DFT results

tetragonal GaAl2N3 (I4/mmm) by PBEsol+D3(BJ) => calculated band-gap energy 2.51 eV; vs experiment: GaAl2N3 (alloy, P63mc): band gap = 4.87 eV (film, optical transmittance and reflectance)
wurtzite SiGe (P63mc), at 1 GPa by rSCAN => calculated band-gap energy 0.65 eV; vs experiment: Si0.5Ge0.5 (alloy, amorphous): optical gap = 1.43 eV (film, hydrogenated a-Si,Ge:H, about 50 at.% Ge, magnetron sputtered, Tauc plot)